CaKP in P4/nmm by PBEsol -> CBM effective mass 0.38 m₀
TiSi2-type TiGe₂, ε_biax = -1% in the (100) plane by MS-PBEl -> average volume per atom 16 A^3/atom [observed: unstrained TiGe2 (Fddd): volume = 15.97 Å³/atom (diffraction)]